Calculated properties

compound & space group & method & cell volume per atom [A^3/atom] & measured \\
\hline
MgOCl & C2/m & MACE-MPA-0+D3(BJ) (machine-learned potential) & 15.4 & - \\
Al4BAs5 & R3m & HSE06 hybrid DFT & 21.1 & - \\
LaInOSe$_{2}$ & Aem2 & MS1 & 23.3 & - \\
CuCo5 & P-62m & EAM (force field) & 11.2 & - \\
lanthanum zinc silicide LaZn$_{4}$Si$_{3}$ & P4/mmm & optB88-vdW & 18.3 & - \\
intermetallic Lu$_{2}$ZrIn & P4/mmm & HISS & 25.9 & - \\
copper hafnium antimonide CuHf$_{2}$Sb$_{3}$ & P$\bar{4}$m2 & HSE06 hybrid DFT & 21.7 & volume = 22.03 Å³/atom (diffraction) \\
Ga3AlPAs3 & P3m1 & r2SCAN meta-GGA & 22.1 & - \\